DFT results

Q: What does r2SCAN meta-GGA give for rock-salt NaBr [Fm-3m]?
A: The calculated bandgap is 5.06 eV.
As measured, it has a band gap of 7.1 eV.

Q: What does DFT-LDA give for Re(Mo) (site 3 of 3) in orthorhombic ordered W0.25Mo0.75S2 [Pmm2] (1 in 6)?
A: The calculated widest gap in the density of states around E_F is 0.525 eV and the calculated HOMO-LUMO gap is 0.000 eV.

Task: estimate the r2SCAN+D3(BJ) result for monoclinic ZrSnS4 [P2/m].
Answer: average spacing between neighboring layers 5.894 angstrom

Task: estimate the PW91 result for a cubic Rh(111) slab [Fm-3m] (10.9 Å film).
Answer: work function 5.18 eV
Experimentally, it has a work function of 5.6 eV ((111) face).

Task: estimate the r2SCAN+D3(BJ) result for a sheet of Mo3WS4Se4 [R3m] (2 layers) (remark: doubtful).
Answer: IP 4.67 eV

Task: estimate the DFT-LDA result for an alpha-quartz SiO2(0001) slab (9.1 Å film).
Answer: IP 8.38 eV
Experiment gives SiO2 (amorphous) an ionisation energy of 9.4 eV.

Task: estimate the DFT (PBEsol) result for the (11-20) surface of TiCrC2 [R-3m] (8.8 Å film) (remark: doubtful).
Answer: work function 4.49 eV

Task: estimate the DFT (PBEsol) result for monoclinic In6P3Sb2As [Cm].
Answer: E_f -0.12 eV atom⁻¹

Task: estimate the PET-OMat-S+D3(BJ) (machine-learned potential) result for monoclinic ordered Si1.5Ge1.5N4 [Pm].
Answer: average volume per atom 11.4 Å3/atom

Q: What does PBE+D2 give for a cubic CoFe(110) slab [Pm-3m] (9.9 Å film)?
A: The magnetic moment per atom is 2.25 μB per atom.

Task: estimate the EAM (force field) result for orthorhombic CoPtAuCu [Pmm2].
Answer: lowest zone-center optical phonon frequency (negative if imaginary) 69.88 cm-1

Task: estimate the DFT-LDA result for monoclinic ordered Cd0.2Zn0.8Te0.1S0.5Se0.4 [Pm].
Answer: calculated bandgap 0.86 eV

Q: What does PBE+D3(BJ) give for neutral V(Al) (site 2 of 3) in trigonal InGa2Al3N6 [P3m1] (36-atom cell) (remark: doubtful: the moment doesn't fit the electron count, so bands are partly filled on this k-mesh)?
A: The total spin moment per cell is 2.75 μ_B and the highest spin moment of any atom is 0.423 μ_B.

Task: estimate the rVV10 result for CaF2-type CoSi2.
Answer: density of electronic states g(E) within roughly 0.2 eV on either side of the Fermi level 0.354 states/eV per atom and ⟨v_F⟩ 7.306 10⁵ m/s

Q: What does DFT (PBEsol) give for Sb(Sn) in A15 Zr3Sn (1 in 8)?
A: The density of electronic states g(E) within roughly 0.4 eV on either side of the Fermi level is 1.285 states/eV per atom.

Task: estimate the DFT-LDA result for an orthorhombic HfSnO4(100) slab [Cmmm] (13.4 Å film).
Answer: IP 7.81 eV